Computed values

Compound & Space group & Case & experiment & Theory & Remark & Result \\
\hline
L21 MnCo$_2$Ti & - & on the lattice of MnCo2Sn & - & r2SCAN meta-GGA & doubtful & magnetic moment per atom 1.3 Bohr magnetons per atom \\
gamma′-Ni3Al & Pm-3m & - & - & EAM (force field) & without LO-TO splitting & highest Γ-point phonon frequency 373 cm-1 \\
rhombohedral indium gallium zinc oxide (InGaZnO$_4$) & R3m & - & - & PET-OMat-S (machine-learned potential) & - & volume 12 Å³/atom \\
spinel MgV$_2$O$_4$ & - & +3% biaxial strain in the (001) plane & - & r2SCAN meta-GGA & not the ground state & calculated electronic band gap 0.0 eV \\
monoclinic Ti$_3$V$_2$CrN$_6$ & C2/m & - & - & HSE06 hybrid DFT & - & calculated electronic band gap 0.0 eV \\
monoclinic BaPtSb$_2$ & P2/m & - & - & r2SCAN meta-GGA & - & volume 30 Å³/atom \\
monoclinic Cd$_3$Hg$_3$Se$_2$Te$_2$S$_2$ & Cm & - & - & DFT (PBEsol) & - & ΔE$_f$ -0.3 eV atom⁻¹ \\
orthorhombic palladium monosilicide & - & -2.4% biaxial strain in the (100) plane & - & PBEsol+DMFT & - & maximum dynamically screened moment of a d shell in the paramagnetic state 0.007 μ_B; largest equal-time local magnetic moment of any d shell 0.776 μ_B; quasiparticle mass enhancement factor m*/m$_b$ 1.011 \\
α-iron disilicide & - & -1% uniaxial strain along [001] & - & DFT-LDA & without LO-TO splitting & highest Γ-point phonon frequency 579 cm-1 \\
rhombohedral indium(II) telluride (InTe) & R-3m & - & InTe (tetragonal TlSe-type, I4/mcm): band gap = 0.4 eV (77 K, scanning tunnelling spectroscopy) & r²SCAN+D4 & - & calculated minimum direct band gap 0.672 eV \\
Sr2Pb4Sb3As & Cm & - & - & HSE06 hybrid DFT & - & calculated minimum direct band gap 0.395 eV \\
β-trisilicon tetranitride & P6$_3$/m & -1.5% uniaxial strain along [11-20] & unstrained Si3N4 (c (cubic), Fd-3m): band gap = 4.8 eV & HSE06 hybrid DFT & - & calculated minimum direct band gap 5.987 eV \\